1. LaPdGa₆ (space group P4/mmm): DFT-PBE lattice constant a 4.432 Å, lattice constant c 7.998 Å, density 7.016 g/cm³, mean distance to the nearest neighbour 2.656 Å, shortest distance from Pd to its first shell of neighbours 2.600 Å, longest distance from Pd to its first shell of neighbours 2.600 Å [experimental value: a = 4.376, c = 7.923 Å (single crystal, single-crystal X-ray diffraction)]
2. VOF (space group P21/c), +1% uniaxial strain along [001]: DFT-PBEsol lattice constant a 5.050 Å, lattice constant b 4.822 Å, lattice constant c 5.037 Å, density 4.753 g/cm³, mean distance to the nearest neighbour 2.011 Å, shortest distance from O to its first shell of neighbours 1.988 Å [experimental value: unstrained VOF (rutile, P42/mnm): density = 4.46 g/cm³ (directly observed density)]
3. PbCaZr2O6 (space group P4/mmm): DFT-PBEsol lattice constant a 5.829 Å, lattice constant c 4.121 Å, density 6.235 g/cm³, mean distance to the nearest neighbour 2.228 Å
4. La2Lu2Sn3 (space group P-6m2), at 1.5 GPa: DFT-PBE lattice constant a 4.909 Å, lattice constant c 12.22 Å, density 6.405 g/cm³, mean distance to the nearest neighbour 3.063 Å, mean distance from the Sn site to its first shell of neighbours 3.005 Å
5. Ta6NbC7 (space group Immm): DFT-r2SCAN lattice constant a 3.154 Å, lattice constant b 4.469 Å, lattice constant c 22.10 Å, density 13.46 g/cm³, mean distance to the nearest neighbour 2.226 Å
6. TiSi₂O₆ (space group C222), (100) biaxial strain, ε = +2.4%: DFT (LDA) lattice constant a 4.995 Å, lattice constant b 9.593 Å, lattice constant c 5.938 Å, density 2.335 g/cm³, mean distance to the nearest neighbour 1.642 Å, shortest distance from O to its first shell of neighbours 1.613 Å
7. IrMoO₅ (space group Pmma): DFT-r2SCAN lattice constant a 6.908 Å, lattice constant b 3.759 Å, lattice constant c 6.208 Å, density 7.584 g/cm³, mean distance to the nearest neighbour 1.904 Å, shortest distance from O to its first shell of neighbours 1.880 Å
8. Cd3ZnS4 (space group Cm), -2.4% uniaxial strain along [100]: DFT-r2SCAN lattice constant a 14.70 Å, lattice constant b 4.091 Å, lattice constant c 7.054 Å, density 4.646 g/cm³, mean distance to the nearest neighbour 2.434 Å, shortest distance from Cd to its first shell of neighbours 2.503 Å
9. Co₂CS (space group Pmn2₁), (010) biaxial strain, ε = -1.5%: DFT-PBE lattice constant a 2.721 Å, lattice constant b 6.265 Å, density 6.140 g/cm³, mean distance to the nearest neighbour 1.960 Å, shortest distance from C to its first shell of neighbours 1.822 Å, longest distance from C to its first shell of neighbours 1.957 Å
10. La₂NiO₄ (space group Fmmm): DFT-PBEsol lattice constant a 5.407 Å, lattice constant b 5.411 Å, lattice constant c 12.42 Å, density 7.323 g/cm³, mean distance to the nearest neighbour 2.111 Å [experimental value: density = 7.02 g/cm³ (powder, 298 K, from literature cell parameters, X-ray density)]
11. HfZrNb₂N₄ (space group Pmmm): DFT-PBE lattice constant a 3.174 Å, lattice constant b 4.494 Å, lattice constant c 6.364 Å, density 9.356 g/cm³, mean distance to the nearest neighbour 2.235 Å, shortest distance from Zr to its first shell of neighbours 2.247 Å
12. AuCuSn₈ (space group C222): DFT-PBE lattice constant a 6.655 Å, lattice constant b 11.72 Å, lattice constant c 6.534 Å, density 7.889 g/cm³, mean distance to the nearest neighbour 2.822 Å, shortest distance from Cu to its first shell of neighbours 2.804 Å
13. Mo2S2TeSe (space group P3m1), -0.5% uniaxial strain along [11-20]: rev-vdW-DF2 lattice constant a 3.289 Å, lattice constant c 25.75 Å, density 6.389 g/cm³, mean distance to the nearest neighbour 2.490 Å, shortest distance from Te to its first shell of neighbours 2.714 Å, longest distance from Te to its first shell of neighbours 2.717 Å
14. PdTaNbS₆, freestanding sheet: DFT (LDA) lattice constant a 3.201 Å, lattice constant b 17.81 Å, mean distance to the nearest neighbour 2.374 Å, height between the outermost atoms 3.646 Å
15. Ba2TiSnO6 (space group Pmm2): DFT-PBEsol lattice constant a 4.049 Å, lattice constant b 8.051 Å, lattice constant c 4.100 Å, density 6.675 g/cm³, mean distance to the nearest neighbour 2.127 Å
16. CdIn₂SnSb₄ (space group Cm): DFT-PBEsol lattice constant a 15.25 Å, lattice constant b 4.609 Å, lattice constant c 7.973 Å, density 5.702 g/cm³, mean distance to the nearest neighbour 2.802 Å, β of the conventional cell 99.89 °
17. TiMo₂Si₂C₅ (space group R3m), under uniaxial strain of +4.5% in the [11̄00] direction: DFT-PBE lattice constant a 3.276 Å, lattice constant c 40.40 Å, density 4.862 g/cm³, mean distance to the nearest neighbour 1.952 Å, shortest distance from Ti to its first shell of neighbours 1.990 Å, longest distance from Ti to its first shell of neighbours 2.116 Å
18. MnCoNi₂ (space group Pmmm), under uniaxial strain of -1% in the [100] direction: DFT-PBEsol lattice constant a 2.437 Å, lattice constant b 3.523 Å, lattice constant c 4.937 Å, density 9.060 g/cm³, mean distance to the nearest neighbour 2.427 Å, shortest distance from Co to its first shell of neighbours 2.437 Å
19. Cd₃BiNAs₂ (space group P6̄m2), 1.5 GPa: DFT-r2SCAN lattice constant a 4.359 Å, lattice constant c 11.00 Å, density 6.514 g/cm³, mean distance to the nearest neighbour 2.452 Å, shortest distance from N to its first shell of neighbours 2.399 Å, longest distance from N to its first shell of neighbours 2.517 Å
20. K₂TaNbO₆ (space group Fm3̄m): DFT-PBE lattice constant a 8.051 Å, density 5.702 g/cm³, mean distance to the nearest neighbour 2.179 Å
21. Zr2TaNbSi4 (space group P2/m), -1% biaxial strain in the (100) plane: DFT-r2SCAN lattice constant a 6.508 Å, lattice constant b 3.673 Å, lattice constant c 6.394 Å, density 6.530 g/cm³, mean distance to the nearest neighbour 2.600 Å, shortest distance from Si to its first shell of neighbours 2.575 Å
22. CdSnPbCl₆ (space group P312): DFT-PBEsol lattice constant a 6.970 Å, lattice constant c 5.970 Å, density 4.304 g/cm³, mean distance to the nearest neighbour 2.685 Å
23. HfNb3WC5 (space group R3m), -1% biaxial strain in the (0001) plane: DFT-PBEsol lattice constant a 3.122 Å, lattice constant c 38.80 Å, density 10.67 g/cm³, mean distance to the nearest neighbour 2.205 Å, shortest distance from C to its first shell of neighbours 2.163 Å, longest distance from C to its first shell of neighbours 2.267 Å
24. Dy₂Mn₁₇C₃ (space group R3̄m): DFT-PBE lattice constant a 8.553 Å, lattice constant c 12.50 Å